When monoclinic TiNb₄CN₄ (C2/m) is calculated with GGA-PBEsol, the density of states within about 0.4 eV of the Fermi level is 0.420 states/eV per atom.
When the (110) surface plane of cubic PbGe (F-43m) (11.4 Å slab) is calculated with DFT-LDA (remark: doubtful), the work function is 4.36 eV.
We ran r²SCAN on trigonal Zn₆P₃IBr₂ (P31m) and found that its density is 4.303 g/cm³, its mean distance to the nearest neighbour is 2.375 Å, its lattice constant a is 6.932 Å, its lattice constant c is 7.159 Å, its mean distance from I to its 3 nearest neighbours is 2.792 Å and its mean distance from Br to its 3 nearest neighbours is 2.635 Å.
We ran WC on the (0001) surface plane of hexagonal Ag₃Cd (P6₃/mmc) (4.8 Å slab) (remark: doubtful: it includes the strain energy of another functional's geometry) and found that its surface energy is 0.87 J/m².
We ran GGA-PBE on the (110) surface plane of gold (4.3 Å slab) and found that its density of states within about 0.2 eV of the Fermi level is 0.333 states/eV per atom.
We ran GGA-PBE on tetragonal Hf₄SnGeSi₂O₁₆ (P-4m2) (remark: doubtful) and found that its hole mass (harmonic mean over directions) is 3.073 m_e.
We ran GGA-PBE on the (11-20) surface plane of rhombohedral In₂CS (R3m) (3.8 Å slab) and found that its electron affinity is 4.17 eV.
When the (010) surface of Sc5InN6 (C2/m) (14.5 Å film) is calculated with GGA-PBE, the surface energy is 2.61 J/m².
When NaCl-type strontium monosulfide is calculated with PBEsol+D3(BJ), the mean electronic relative permittivity is 4.748, the long-wavelength refractive index (mean over directions) is 2.179 and the birefringence (extraordinary less ordinary index) is 0.000. In the lab, it shows an electronic permittivity of 4.36 (rock-salt) and a refractive index of 2.107 (at 589 nm, 298 K).
When trigonal La₆Ag₂SiGeS₁₄ (P3) is calculated with PET-MAD-S 1.6+D3(BJ) (machine-learned potential), the bulk modulus is 65 GPa.
When the (010) surface plane of FeB-type lanthanum monosilicide (4.0 Å slab) is calculated with PBE+D4 (remark: doubtful: it includes the strain energy of another functional's geometry), the surface energy is 1.10 J/m².
When a neutral tellurium antisite on the selenium site in a sheet of HfSeTe (48 atoms per supercell) is calculated with GGA-PBEsol, the height between the outermost atoms is 3.676 Å, the mean outward shift of the defect site's first shell of neighbours is 0.023 Å and the largest shift of a host atom is 0.048 Å.
When the (010) surface plane of monoclinic CdBiO₂Br (P2₁/m) (8.4 Å slab) is calculated with HSE, the calculated smallest direct gap is 4.060 eV.
We ran HSE on orthorhombic InAlAs₂ (Ima2) and found that its calculated widest gap near the Fermi level is 1.230 eV and its calculated gap between filled and empty levels is 1.230 eV.
When the (001) surface plane of Pt2Mo-type VNi₂ (Immm) (11.3 Å slab) is calculated with GGA-PBEsol, the mean distance to the nearest neighbour is 2.474 Å, the distance between the film's outermost nuclei is 9.903 Å and the shortest distance between two atoms is 2.471 Å.
When the (0001) surface plane of hexagonal TiGe (P6₃/mmc) (12.7 Å slab) is calculated with r²SCAN, the work function is 4.58 eV.
When tetragonal Pb₂TeS (P4/mmm) is calculated with MACE-MPA-0 (machine-learned potential) (remark: doubtful: the cell and its end members may not have kept one structure), the energy of mixing from PbS and PbTe in the Fm-3m structure is 79.63 meV/atom.
We ran PBE+D3 on the (11-20) surface plane of rhombohedral InAlSb₂ (R3m) (9.1 Å slab) (remark: doubtful: it includes the strain energy of another functional's geometry) and found that its surface energy is 0.55 J/m².
We ran GGA-PBE on the (100) surface plane of tetragonal Co₂ZrSi₂ (I4/mmm) (5.6 Å slab) and found that its work function is 4.46 eV.
When the (100) surface plane of tetragonal CdZn₂S₂Se (I-4m2) (7.9 Å slab) is calculated with GGA-PBEsol, the surface energy is 0.44 J/m².
We ran GGA-PBEsol on Ca2Ge (Pnma) and found that its formation energy is -0.63 eV per atom.
We ran MACE-MPA-0 (machine-learned potential) on tetragonal FeRu (P4/mmm) and found that its formation energy is 0.16 eV per atom.
When orthorhombic distrontium copper trioxide (Immm) is calculated with GGA-PBE, the volume is 15.0 Å³ per atom. In the lab, it shows a volume of 14.54 Å³/atom (diffraction).
We ran DFT-LDA on the (100) surface plane of orthorhombic chromium monoarsenide (Pnma) (8.4 Å slab) (remark: doubtful: it includes the strain energy of another functional's geometry) and found that its surface energy is 2.09 J/m².
When the (100) surface plane of orthorhombic Si₂CN₄ (Aea2) (11.1 Å slab) is calculated with HSE06@PBE, the calculated band gap is 5.13 eV.
When the (100) surface plane of tetragonal SrLaCuO₄ (I4mm) (9.5 Å slab) is calculated with r²SCAN, the density of states within about 0.2 eV of the Fermi level is 0.272 states/eV per atom.
We ran PBE+D3(BJ) on an atomically thin sheet of rhombohedral WSSe (R3m) (5-layer stack) (remark: doubtful) and found that its work function is 5.58 eV.
When a neutral vacant oxygen site (site 2 of 3) in monoclinic PdNb₂O₃S₃ (Cm) (27 atoms per supercell) is calculated with TPSS, the density of states within about 0.4 eV of the Fermi level is 0.154 states/eV per atom.
We ran r²SCAN on hexagonal aluminium diboride (P6/mmm) and found that its density of states within about 0.4 eV of the Fermi level is 0.121 states/eV per atom.
When tin-site germanium in rhombohedral Au₅Sn (R32) (1-in-4 replacement) is calculated with GGA-PBE (remark: doubtful), the density of states within about 0.4 eV of the Fermi level is 0.278 states/eV per atom.
When a neutral vacant titanium site (site 2 of 2) in orthorhombic Ti₃CN₂ (Immm) (30 atoms per supercell) is calculated with GGA-PBEsol, the density of states within about 0.4 eV of the Fermi level is 0.266 states/eV per atom.
We ran GGA-PBE on IrPd2NiGe2 (P21/m) and found that its shear modulus (Hill average) is 41.79 GPa, its Young's modulus (Hill average) is 115.5 GPa, its Poisson's ratio (Hill average) is 0.382, its longitudinal speed of sound in a polycrystal is 4.408 km/s, its transverse speed of sound in a polycrystal is 1.925 km/s and its elastic Debye temperature is 262.7 K.